Within HSE06@PBE, ZnAu2SiS4 (space group I-42m, tetragonal) is found to have a calculated direct band gap of 1.289 eV.

Within DFT-PBEsol, wurtzite InSb is found to have an average volume per atom of 34.6 Å3/atom. As measured, InSb (F-43m) has a volume of 33.85 Å³/atom (diffraction).

ordered In0.25Ga0.75Se0.5S0.5 (space group P3m1, trigonal) (+3% strain along [1-100], no Poisson relaxation) was studied in PBE+D3(BJ), where its mean nearest-neighbour distance equals 2.466 angstrom, its shortest center-to-vertex distance in the In coordination polyhedron equals 2.515 angstrom and its first-shell In bond distance (max.) equals 2.629 angstrom.

half-Heusler SnAuMg (P = 6 GPa) was studied in PET-MAD-S 1.6 (machine-learned potential), where its minimum optical phonon frequency ω_min at the Γ point (imaginary modes negative) equals 153.1 cm⁻¹.

A sheet of PbO (on the lattice of SnO) was studied in GLLB-SC, where its calculated band-gap energy equals 4.78 eV.

Mg4CdZnO6 (space group P-3m1) was studied in DFT-r2SCAN, where its electron effective mass m* equals 0.45 m_0.

ScInN2 (space group P-3m1) (+2.4% uniaxial strain along [0001]) was studied in DFT-HSE06, where its calculated direct band gap equals 1.889 eV.

Cu2TiP2Cl2 (space group Fmm2) (on the lattice of Cu2SiP2Cl2) was studied in DFT (LDA) (remark: doubtful: the gap is so narrow that the bands may be crossed or inverted), where its calculated direct band gap equals 0.639 eV.